SOGGA run on Ba₂GeIrPt (P4/nmm, tetragonal), Ga_Ge center, doped with 25% gallium finished: near-Fermi-level density of states (DOS, window half-width ≈ 0.4 eV) = 0.379 states/eV per atom
PBEsol run on B2 ScAg (Pm-3m), (110) surface, 14.4 Å film finished: near-Fermi-level density of states (DOS, window half-width ≈ 0.2 eV) = 1.030 states/eV per atom
r2SCAN run on CoPt2Ni (P4/mmm), (110) surface, 5.7 Å film finished: mean nearest-neighbour distance = 2.603 Å, geometric slab thickness excluding atomic radii = 3.786 Å, min. internuclear distance = 2.573 Å
r2SCAN run on La₁₃Zn₂ (P1̄, triclinic), neutral Laᵢ center, supercell size: 30 atoms finished: largest host-atom relaxation distance = 0.559 Å
PBEsol run on AuCa₄N₂Sn(010) slab (Amm2, orthorhombic), 5.2 Å thick film finished: workfunction = 3.06 eV
LDA run on CaCuF₆ (R3̄, rhombohedral), neutral V_Ca center, supercell size: 32 atoms (remark: doubtful: the run may have ended in a false, metastable or unconverged electronic or spin state) finished: near-Fermi-level density of states (DOS, window half-width ≈ 0.4 eV) = 0.618 states/eV per atom, spin polarization near the Fermi level = 9.53 %, net μ_spin per cell = 0.907 Bohr magnetons, largest local spin magnetic moment μ_spin = 0.451 Bohr magnetons
HSE06 run on Pt (P63/mmc), (10-11) surface, 8.6 Å film finished: workfunction = 5.54 eV [experimental value: Pt (Fm-3m): work function 5.64 eV (polycrystal, photoelectric effect)]
HSE06 run on In4GaTe4Se (Imm2), (100) surface, 4.3 Å film finished: near-Fermi-level density of states (DOS, window half-width ≈ 0.2 eV) = 0.330 states/eV per atom
PBEsol run on ordered SnS₀.₂Te₀.₈(112̄0) slab (R3̄m, rhombohedral), 6.6 Å thick film finished: mean nearest-neighbour distance = 2.792 Å, geometric slab thickness excluding atomic radii = 4.424 Å, min. internuclear distance = 2.438 Å
PBEsol+DMFT run on ZrV3Mo2N6 (P3m1), neutral V vacancy (site 2 of 3), 48-atom cell finished: maximum dynamically screened moment of a d shell in the paramagnetic state = 0.412 Bohr magnetons, maximum short-time (τ = 0) d-shell moment = 1.735 Bohr magnetons
r²SCAN+rVV10 run on Mo₃Ni₂Ru₃ (P4mm, tetragonal) finished: calculated band gap Eg = 0.00 eV
HSE06 run on GaI₄Na₃ (I4/mmm, tetragonal) finished: formation energy = -1.21 eV atom⁻¹
HSE06 run on Ca₂IrPd₃Sn₄ (P4̄m2, tetragonal), In_Sn center (site 1 of 3), sublattice concentration 1/16 finished: near-Fermi-level density of states (DOS, window half-width ≈ 0.4 eV) = 0.361 states/eV per atom
PBEsol run on stishovite (SiO2) (P42/mnm) finished: formation energy = -2.73 eV atom⁻¹ [experimental value: formation enthalpy -874.4 kJ/mol (stishovite, 298 K)]
r2SCAN run on Ba₂O₆RuSc (Fm3̄m, cubic) (remark: not the ground state) finished: largest local spin magnetic moment μ_spin = 1.742 Bohr magnetons [experimental value: ordered moment 2.04 μB (for Ru, 3 K, neutron powder diffraction)]
HSE06 run on F₄Zr (I4₁/amd, tetragonal), Sb_Zr center, sublattice concentration 1/8 finished: unit-cell parameter a = 6.531 Å, cell length c = 5.821 Å, mean dopant–neighbour distance over the 8 closest atoms = 2.164 Å, relative change in volume per atom = 0.916 %
r2SCAN run on Co₄FeTi (F4̄3m, cubic) (remark: doubtful) finished: net μ_spin per cell = 34.22 Bohr magnetons, largest local spin magnetic moment μ_spin = 3.102 Bohr magnetons
HSE03 run on GeSi₅TaTi₂ (P1, triclinic) finished: calculated band gap Eg = 0.00 eV
LDA run on CaF₆Mn(010) slab (C2/m, monoclinic), 8.6 Å thick film (remark: doubtful: it includes the strain energy of another functional's geometry) finished: E_surf = 0.70 J m-2
N12 run on CaGa₄NiPd₂(101̄0) slab (R3̄m, rhombohedral), 6.0 Å thick film finished: workfunction = 3.77 eV
r²SCAN+D3(BJ)-ATM run on Zr8NO3 (C2/m), neutral C interstitial, 36-atom cell finished: near-Fermi-level density of states (DOS, window half-width ≈ 0.4 eV) = 0.386 states/eV per atom
r²SCAN+rVV10 run on Ge₃RuSr(112̄0) slab (P6₃/mmc, hexagonal), 9.2 Å thick film finished: workfunction = 4.15 eV
SOGGA run on TiCrCl6, sheet finished: average in-plane Young's modulus of the sheet = 22.68 N/m, largest local spin magnetic moment μ_spin = 2.988 Bohr magnetons
HISS+SOC run on ordered LaIn₀.₅Ga₀.₅(110) slab (P4/mmm, tetragonal), 10.7 Å thick film (remark: doubtful: it includes the strain energy of another functional's geometry) finished: E_surf = 0.88 J m-2